Benchmark for NaErO2 (R-3m)

Lattice constant c. Calculations give 16.43 Å with PBEsol. Measurements give 16.573 Å (α-NaFeO2 type) and 16.595 Å (diffraction).

Volume. Calculations give 13.83 Å³/atom with PET-OMat-S (machine-learned potential), 13.29 Å³/atom with OFR2, 13.45 Å³/atom with PBEsol and 13.36 Å³/atom with r2SCAN. Measurements give 13.72 Å³/atom (diffraction).

Lattice constant a. Calculations give 3.363 Å with PBEsol. Experiment gives 3.377 Å (α-NaFeO2 type).